First-principles data

compound, symmetry, system, method, remark, result, measured
orthorhombic Cu2GeSSe2, Imm2, -, r²SCAN, -, a-axis lattice constant 3.915 Å; length of lattice vector b 11.57 Å; c-axis length 5.416 Å; mass per unit volume 5.275 g/cm³; mean distance to the closest neighbouring atom 2.316 Å, -
rhombohedral AlBiLiO6Sc, R3, +1.5% strain applied along the [1-100] axis, r²SCAN, -, c-axis length 13.80 Å; mass per unit volume 5.777 g/cm³; mean distance to the closest neighbouring atom 1.971 Å; shortest Al–neighbor distance in the first coordination shell 1.901 Å; maximum distance from Al to its first-shell neighbors 1.975 Å; average strain perpendicular to the loading direction -0.415 %, -
orthorhombic BaS3, Aea2, -, r²SCAN, -, a-axis lattice constant 7.044 Å; length of lattice vector b 8.632 Å; c-axis length 7.529 Å; mass per unit volume 3.388 g/cm³; mean distance to the closest neighbouring atom 2.343 Å; shortest Ba–neighbor distance in the first coordination shell 3.137 Å, BaS3 (P-421m): density = 3.94 g/cm³
orthorhombic Co6Sn3TiV2, Immm, -, r²SCAN, -, calculated energy gap 0.00 eV, -
tetragonal Al5PtTi, P4/mmm, -, r²SCAN, -, formation energy -0.59 eV per atom, -
trigonal BaGa4O8Sr, P-31m, -, r²SCAN, -, average electron effective mass 0.36 m_e, -
orthorhombic IrNi5, Cmmm, -2.25% isotropic strain within the (010) plane, r²SCAN, without LO-TO splitting, highest optical phonon frequency at Γ 294 cm^-1, -
trigonal As2H2O6Ti, P-3, -, evGW0@r2SCAN, -, calculated energy gap 5.35 eV, -
BeMgCd2Te4, Cm, -, r2SCAN-L, -, mixing enthalpy with respect to Cm BeCd3Te4 and Cm BeMg3Te4 6.031 meV atom⁻¹, -
tetragonal CsI2Li, P4/nmm, -, MS0, -, formation energy -1.59 eV per atom, -
TaIrAl, I4mm, -, HSE, -, minimum optical phonon frequency ω_min at the Γ point (imaginary modes negative) 136.0 cm^-1, -
NaAgH3, I4/mmm, -, PET-OMat-S (machine-learned potential), -, VRH shear modulus G 28.82 GPa; Young's modulus E in the Hill approximation 74.15 GPa; second-order elastic constant C11 94.44 GPa; second-order elastic constant C12 42.19 GPa; second-order elastic constant C13 36.08 GPa; second-order elastic constant C33 102.9 GPa, -
MgZn4Te5, I-4m2, -, MACE-MPA-0 (machine-learned potential), -, VRH shear modulus G 18.20 GPa; Young's modulus E in the Hill approximation 47.93 GPa; second-order elastic constant C11 73.28 GPa; second-order elastic constant C12 20.55 GPa; second-order elastic constant C13 36.32 GPa; second-order elastic constant C33 59.91 GPa, -
monoclinic CdInSr, C2/m, -, GGA-PBEsol, -, mean atomic volume 28.2 A^3/atom, -
tetragonal Cu2S4SnZn, I-4, -, GGA-PBEsol, -, "minimum optical phonon frequency ω_min at the Γ point (imaginary modes negative) 77.01 cm^-1; directionally averaged lattice thermal conductivity κ_L at room temperature 12.47 W m⁻¹ K⁻¹; lattice thermal conductivity κ_⊥ (normal to c) at room temperature 12.48 W m⁻¹ K⁻¹; lattice thermal conductivity in the c direction at room temperature 12.45 W m⁻¹ K⁻¹; isotopically pure lattice thermal conductivity κ_pure at room temperature, averaged over x, y and z 12.72 W m⁻¹ K⁻¹", "thermal conductivity = 5.1 W/(m K) (single crystal, 295 K, 3-omega method), thermal conductivity = 4.72 W/(m K) (300 K)"
rhombohedral BrCsF6, R-3m, -, r²SCAN, -, minimum optical phonon frequency ω_min at the Γ point (imaginary modes negative) 41.12 cm^-1; mean high-frequency relative permittivity 2.270; isotropically averaged refractive index n(λ → ∞) 1.507; n_e − n_o 0.004, -
Hf3TiC2N2, Pmm2, -, r²SCAN, -, mean atomic volume 11.6 A^3/atom, -
cubic AlNiPtTi, F-43m, at a pressure of 8 GPa, r²SCAN, -, average DOS within approximately ±0.2 eV of the Fermi level 0.766 states/eV per atom; mean Fermi velocity ⟨v_F⟩ 3.191 10⁵ m/s, -
tetragonal C3Sn5, I-42m, -, GGA-PBEsol, -, second-order elastic constant C44 69.77 GPa; VRH Poisson's ratio 0.268; Vickers hardness predicted by an empirical model 7.758 GPa; isotropic aggregate V_P 4.940 km/s; transverse wave speed c_T in a polycrystalline solid 2.782 km/s; θ_D from the mean sound velocity 341.3 K, -
IrNi2MgB, P4/mmm, -, PBEsol+DMFT, -, calculated energy gap 0.00 eV, -
monoclinic MgO2Zn, C2/m, -1% strain applied along the [010] axis, r²SCAN, -, mean atomic volume 9.5 A^3/atom, -
tetragonal Cu2O2Sr, I41/amd, +2% strain applied along the [001] axis, GGA-PBEsol, without LO-TO splitting, highest optical phonon frequency at Γ 593 cm^-1, -
BaScAuTe3, P21/m, -, TASK, -, calculated minimum direct band gap 0.877 eV, -
triclinic AsGa2InNSb, P1, -, optB86b-vdW, doubtful: it includes the strain energy of another functional's geometry, formation energy -0.10 eV per atom, -